DFT results

formula & symmetry & system & functional & remark & result & expt. \\
\hline
GaB2N2P & I-4m2 & +1.2% biaxial strain in the (001) plane & DFT (LDA) & - & calculated bandgap energy 0.79 eV & - \\
ScGaAl2N4 & P-42m & +3.6% biaxial strain in the (001) plane & PW91 & - & E$_{strained}$ − E$_{unstrained}$ 17.06 meV per atom; average in-plane stress (σ$_{xx}$ + σ$_{yy}$)/2 (tensile > 0) 6.123 GPa & - \\
Heusler ScPd2Sn & Fm-3m & - & WC & - & near-Fermi-level density of states (DOS, window half-width ≈ 0.2 eV) 0.485 states/eV per atom; ⟨v$_F$⟩ 4.922 10⁵ m/s & - \\
CdYGe & P6$_3$/mmc & - & PET-OMat-S (machine-learned potential) & - & G$_{VRH}$ 28.75 GPa; E$_{Hill}$ 75.10 GPa; ν$_{VRH}$ 0.306; aggregate compressional wave velocity V$_P$ 3.907 km s⁻¹; polycrystalline transverse sound velocity 2.065 km s⁻¹; Debye temperature derived from elastic moduli 243.4 K & - \\
ScYN$_2$ & P$\bar{4}$m2 & - & DFT-PBEsol & - & min. optical phonon freq. at Γ (imag. as negative) 203.6 1/cm; average ε$_∞$ 6.850; lattice thermal conductivity at 300 K, averaged over x, y and z 41.58 W/(m K); lattice thermal conductivity κ$_⊥$ (normal to c) at 300 K 46.44 W/(m K); c-axis lattice thermal conductivity at 300 K 31.86 W/(m K); mean phonon thermal conductivity κ$_{ph}$ at 300 K, excluding phonon-isotope scattering 41.59 W/(m K) & - \\
GaAlN$_2$ & R$\bar{3}$m & - & WC & - & CBM effective mass 0.33 m0 & - \\
Mg3P2 & P-3m1 & - & PBE+SOC & - & harmonic average of the effective mass of holes over crystal directions 0.304 m0 & - \\
Mo$_2$SiP & P$\bar{6}$m2 & - & DFT-PBEsol & - & min. optical phonon freq. at Γ (imag. as negative) 203.4 1/cm; phonon-limited basal-plane resistivity at 300 K 17.84 μΩ·cm; phonon-limited resistivity along the c axis at 300 K 15.27 μΩ·cm; electron-phonon coupling constant λ 0.287; electron MFP at 300 K 8.265 nm & - \\
CuIr & P-6m2 & - & DFT-PBEsol & without LO-TO splitting & highest Γ-point phonon frequency 249 1/cm & - \\
IrRu & P4/mmm & - & PW91 & - & near-Fermi-level density of states (DOS, window half-width ≈ 0.2 eV) 0.887 states/eV per atom; ⟨v$_F$⟩ 6.981 10⁵ m/s; polarization-averaged intraband plasma energy 10.05 eV; intraband plasma energy for polarisation parallel to the basal plane 10.12 eV; intraband plasma frequency ω$_p$ (E ∥ c) 9.933 eV; mean ρ$_0$ × λ over crystal directions 3.904 10⁻¹⁶ Ω m² & - \\
GaInN$_2$ & P3m1 & - & PET-OMAD-S (machine-learned potential) & - & G$_{VRH}$ 66.58 GPa; E$_{Hill}$ 174.0 GPa; elastic tensor component C$_{11}$ 240.0 GPa; elastic tensor component C$_{12}$ 109.1 GPa; elastic tensor component C$_{13}$ 89.20 GPa; elastic tensor component C$_{33}$ 300.1 GPa & - \\
rhombohedral AlF$_3$ & - & - & PET-OMAD-S (machine-learned potential) & - & K$_0$ 37 GPa & bulk modulus 53.06 GPa (powder, 295 K, diamond-anvil X-ray diffraction) \\
CdCl2-type CdBr$_2$ & R$\bar{3}$m & (0001) plane strained biaxially by -1.2% & LDA (VWN) & - & calculated bandgap energy 2.47 eV & unstrained CdBr2 (R-3m): optical gap 4.96 eV (lowest exciton absorption band) \\
SnAuLi & P6$_3$/mmc & - & DFT-r2SCAN & - & cell parameter a 4.686 Å; c-axis length 6.105 Å; density 9.227 g/cm3; average nearest-neighbor distance 2.821 Å & a = 4.671, c = 6.037 Å (diffraction) \\
KAsS$_2$ & R$\bar{3}$m & - & WC & - & CBM effective mass 0.22 m0 & - \\
BaLi5 & P6/mmm & - & DFT (LDA) & - & min. optical phonon freq. at Γ (imag. as negative) 70.78 1/cm & - \\